gamma′-Fe<sub>4</sub>N (space group Pm-3m) | BEEF-vdW | atomic volume 11.1 Å³/atom; vs lab value: Fe4N (P-43m): volume 10.89 Å³/atom (diffraction)
Th3P4-type Nd<sub>3</sub>Te<sub>4</sub>, geometry: r2SCAN-rVV10 | HISS (remark: 4f levels left out) | theoretical bandgap energy 0.00 eV
Co2Al5 (space group P63/mmc) | vdW-DF2 | compressional wave velocity v<sub>p</sub> 6.97 km s⁻¹ | shear sound velocity 4.13 km s⁻¹ | Debye temp. 559 K; vs lab value: Debye temperature 601 K (single crystal, calorimetric, relaxation calorimetry)
chalcopyrite AgInSe<sub>2</sub> | revPBE | theoretical bandgap energy 0.00 eV; vs lab value: band gap 1.24 eV (chalcopyrite)
marcasite-type P<sub>2</sub>Ru (space group Pnnm), with r2SCAN cell and atomic positions | G0W0@HSE06 | theoretical bandgap energy 1.12 eV; vs lab value: optical gap 0.8 eV (298 K)
B2 HfCo (space group Pm-3m) | r2SCAN+D3 | net magnetic moment μ 0.48 μB/atom
La<sub>2</sub>O<sub>2</sub>Te (space group I4/mmm), with r2SCAN cell and atomic positions | an optimally tuned hybrid with spin-orbit coupling | theoretical bandgap energy 3.04 eV
Eu<sub>2</sub>O<sub>12</sub>W<sub>3</sub> (space group C2/c) | RPBE | a-axis length 7.949 Å | b lattice parameter 11.961 Å | unit cell dimension c 11.811 Å | angle β between lattice vectors a and c 110.25 deg